C16H20NiO10 (P-1): calculated and measured properties

Volume. Measurements give 8.92 Å³/atom (293 K, diffraction). Calculations give 8.4 Å³/atom with r2SCAN+rVV10.